First-principles data

Within DFT-HSE06, C40 tantalum digermanide (at p = 15 GPa) is found to have a volume of 14.8 A^3/atom. As measured, TaGe2 (P6222) at ambient pressure has a volume of 15.79 Å³/atom (diffraction).

LaPdCuGa (space group R3m) was studied in DFT-PBEsol, where its volume equals 19.6 A^3/atom.

tetragonal CaCo2B2N (space group #139) was studied in DFT-PBEsol, where its volume equals 10.1 A^3/atom.

orthorhombic Zr2AgGa (space group #25) was studied in TM, where its calculated VBM–CBM gap equals 0.00 eV.

Within DFT (LDA), Cl3F (space group Cmc21) (at 4 GPa) is found to have a volume of 17.3 A^3/atom.

Te (space group P3121) (+0.5% uniaxial strain along [0001]) was studied in DFT-PBEsol (remark: doubtful: it relaxed to a cell whose proportions differ from the given one's by over 8%), where its lowest zone-centre optic mode frequency (negative when imaginary) equals 81.04 cm⁻¹.

tetragonal Sc3AgAl2 (space group #123) (using the Sc3CuAl2 cell parameters) was studied in DFT-PBEsol, where its lowest zone-centre optic mode frequency (negative when imaginary) equals 102.4 cm⁻¹.

Within OFR2, orthorhombic Sc2Si (space group #63) (using the Y2Si cell parameters) is found to have an average DOS within approximately ±0.2 eV of the Fermi level of 0.723 states/eV per atom.